Calculated properties

Compound	Symmetry	System	observed	Theory	Remark	Result
silver dicyanamide	Pnma, #62	-3% uniaxial strain along [001]	unstrained AgC2N3 (Pnma): volume = 14.53 Å³/atom (diffraction)	r²SCAN	-	volume 14.6 Å3/atom
AuPt₂Zn	I4̄m2, #119	-	-	HSE06	-	frequency of the lowest Γ-point optical mode (negative values denote imaginary frequencies) 89.80 1/cm
Ga₄Al₂P₃As₃	P4̄m2, #115	+1.5% uniaxial strain along [100]	-	PBEsol	-	volume 21.6 Å3/atom
Ag₆As₂O₆SeS	R3, #146	-	-	PBEsol	-	frequency of the lowest Γ-point optical mode (negative values denote imaginary frequencies) 16.90 1/cm
PdAuIn₂	P3̄m1, #164	-	-	HSE06	-	near-Fermi-level density of states (DOS, window half-width ≈ 0.2 eV) 0.374 states/eV per atom; average band velocity magnitude at EF 10.16 10⁵ m/s; G_Hill 12.89 GPa; Young's modulus (Voigt–Reuss–Hill average) 36.86 GPa; elastic modulus C11 92.25 GPa; elastic modulus C12 88.21 GPa
BaMgGe	F4̄3m, #216	-	BaMgGe (P4/nmm): volume = 28.42 Å³/atom (diffraction)	PET-OMAD-S (machine-learned potential)	-	volume 31.7 Å3/atom
ordered CsAsTe₀.₅S₀.₅Se₂	P1, #1	-	-	PET-MAD-S 1.6 (machine-learned potential)	-	incompressibility 13 GPa
HfMo₃N₄	Pm3̄m, #221	-	-	r²SCAN+D3(BJ)	-	volume 10.4 Å3/atom
LiAgTe	Cmme, #67	-	-	HSE06	-	volume 27.6 Å3/atom
MnZnSe₂	R3̄m, #166	-	-	LDA	not the ground state	near-Fermi-level density of states (DOS, window half-width ≈ 0.2 eV) 0.365 states/eV per atom; average band velocity magnitude at EF 3.667 10⁵ m/s; spin polarization near the Fermi level 12.58 %; maximum local spin moment 4.519 μ_B
Sr2Mg2PdPtSi4	C222	+1.5% biaxial strain in the (100) plane	-	rVV10	-	near-Fermi-level density of states (DOS, window half-width ≈ 0.2 eV) 0.336 states/eV per atom; E(ε) − E(0) 4.049 meV atom⁻¹; average in-plane stress (σxx + σyy)/2 (tensile > 0) 2.197 GPa
Ni₈Sn	I4/mmm, #139	-3% biaxial strain in the (001) plane	-	HSE06	-	magnetization M 0.60 μB/atom
ZrZnSb₂	Amm2, #38	-	-	PBEsol	doubtful	average band velocity magnitude at EF 5.148 10⁵ m/s
ordered Sn₀.₃₇₅Si₀.₆₂₅	P4̄3m, #215	-	-	PET-OMat-S (machine-learned potential)	-	volume 25.8 Å3/atom
Mg₂CaI₆	C2/m, #12	-	-	r²SCAN+D4	-	volume 37.2 Å3/atom
At₂I	C2, #5	-	-	r²SCAN+D3(BJ)	-	electron band mass 0.80 m0
HfAg₅	P6̄2m, #189	-	-	PBEsol	-	formation enthalpy -0.01 eV/atom
InAl3As2SbP	Pm	-	-	r²SCAN	-	frequency of the lowest Γ-point optical mode (negative values denote imaginary frequencies) 49.20 1/cm
AuAlSnS4	I-4	-	-	r²SCAN	doubtful	directionally averaged hole effective mass (harmonic mean) 1.897 m0
BaSiN₂	I4̄2d, #122	+1.6% biaxial strain in the (110) plane	unstrained BaSiN2 (Cmce): optical gap = 4.1 eV (roughly, at an unstated temperature)	GW (G0W0 from r²SCAN)	-	calculated energy band gap 3.23 eV
Pt₇Zn	Fm3̄m, #225	-	-	rev-vdW-DF2	without LO-TO splitting	maximum zone-center phonon frequency (no LO-TO splitting) 207 1/cm
V₃Se	Pm3̄n, #223	-	-	WC	-	near-Fermi-level density of states (DOS, window half-width ≈ 0.2 eV) 0.640 states/eV per atom
ordered Hg₀.₂₅Zn₀.₇₅Se₀.₅Te₀.₅	P3m1, #156	-	-	PET-MAD-S 1.6 (machine-learned potential)	without LO-TO splitting	maximum zone-center phonon frequency (no LO-TO splitting) 217 1/cm
magnesium selenide	R3m, #160	+0.8% uniaxial strain along [1-100]	-	r²SCAN	without LO-TO splitting	maximum zone-center phonon frequency (no LO-TO splitting) 316 1/cm